compound  space group  case  method  remark  result  measured
magnesite (MgCO₃)  R-3c, rhombohedral  -  r²SCAN+D4  -  formation energy from the elements -2.25 eV/atom  formation enthalpy = -2.2714 eV/atom (magnesite, 298.15 K)
B19 TiPd  -  -  DFT (PBE)  -  cell parameter a 4.594 Å; lattice parameter b 2.798 Å; unit-cell parameter c 4.898 Å  a = 4.55 Å (powder, X-ray diffraction, on the paper's own axes)
FeB-type LaSi  -  -  vdW-DF-cx  -  formation energy from the elements -0.78 eV/atom  formation enthalpy = -130 kJ/mol (298 K)
inverse spinel MgFe₂O₄  Imma, orthorhombic  -  PBE+U  -  ε_s 16.7  MgFe2O4 (spinel, Fd-3m): static permittivity = 9.66 (real part at 4.55 GHz)
spessartine (Mn₃Al₂Si₃O₁₂)  -  -  r²SCAN+D3  D3 may have made this false  formation energy from the elements -2.85 eV/atom  formation enthalpy = -5686.9 kJ/mol (spessartine, 298 K)
rock-salt CaSe  Fm-3m, cubic  -  RPBE  -  C33 91.3 GPa; C44 26.3 GPa; C66 26.3 GPa  -
triclinic ZnMoO₄  -  geometry optimized at the r²SCAN-D4 level  r2SCAN meta-GGA  -  optical permittivity ε_opt 3.57  -
Ag8SnSe6  Pmn21  -  vdW-DF3-opt2  it relaxed far from the starting structure  cell parameter a 8.041 Å; lattice parameter b 7.762 Å; unit-cell parameter c 10.951 Å  a = 11.07 Å (β', 298 K, on the paper's own axes)
chalcopyrite ZnSnP₂  I-42d, tetragonal  -  SCAN  -  formation energy from the elements -0.23 eV/atom  formation enthalpy = -86.6 kJ/mol
chalcopyrite CdSnAs₂  I-42d, tetragonal  -  r²SCAN+rVV10  -  C33 77.3 GPa; C44 35.2 GPa; C66 34.0 GPa  -
orthorhombic Ba₂HgS₅  Pnma, orthorhombic  geometry from r2SCAN plus rVV10 nonlocal correlation  HSE06 with spin-orbit coupling  -  computed E_g^dir 2.66 eV  -
monoclinic KSb  P2₁/c, monoclinic  -  DFT (PBE)  -  cell parameter a 7.282 Å; lattice parameter b 7.082 Å; unit-cell parameter c 13.562 Å; ∠(a, c) 114.92 degrees  a = 7.156, b = 6.917, c = 13.355 Å (diffraction, on the paper's own axes)
half-Heusler YNiSb  -  -  r2SCAN meta-GGA  -  formation energy from the elements -0.99 eV/atom  -
cubic LiH  Fm-3m, cubic  -  PET-OMat (a learned potential that was trained on PBE), at its own relaxed structure and not DFT's  -  formation energy from the elements -0.42 eV/atom  formation enthalpy = -90.54 kJ/mol (powder, 298.15 K, National Bureau of Standards evaluation of thermochemical measurements)
triclinic Ba₂B₁₀O₁₇  P-1, triclinic  -  SCAN  -  cell parameter a 6.714 Å; lattice parameter b 9.851 Å; unit-cell parameter c 10.004 Å; angle between the b and c axes 76.73 degrees; ∠(a, c) 83.41 degrees; lattice angle γ 73.46 degrees  -
magnesiochromite (MgCr₂O₄)  -  -  BEEF-vdW  -  formation energy from the elements -2.29 eV/atom  formation enthalpy = -1784 kJ/mol (298.15 K, assessed experimental thermochemistry)